Formula, Space group, System, Method, Remark, Result, expt.
Al4P2AsSb, Amm2, biaxially strained by -1.5% in the (001) plane, r2SCAN, without LO-TO splitting, ω_max(Γ) 428 cm⁻¹, -
Ge2SeTe, R-3m, -, r2SCAN, -, atomic volume 24 Å^3/atom, -
SnGe3C2, P3m1, P = 7.5 GPa, PBEsol, -, density of states N(E) averaged over approximately EF ± 0.2 eV 0.197 states/eV per atom, -
Ba3V2O8, R-3m, -1.5% uniaxial strain along [1-100], HSE06, -, calculated smallest direct gap 5.561 eV, "unstrained Ba3V2O8 (R-3m): band gap = 3.8 eV (powder, diffuse reflectance)"
NbAgNa2O4, I-42m, -, GAM, -, static k value 7, -
Zn10PtPd, C2/m, -, PET-OMat-S (machine-learned potential), -, formation energy per atom -0.2 eV per atom, -
rock-salt YN, Fm-3m, +0.5% biaxial strain in the (001) plane, vdW-DF, -, energy relative to the unstrained structure 0.756 meV per atom; average in-plane stress (tensile positive) 1.511 GPa, -
CdGeN2 (cadmium germanium nitride), I-42d, -, MACE-MPA-0+D3(BJ) (machine-learned potential), -, formation energy per atom -0.1 eV per atom, -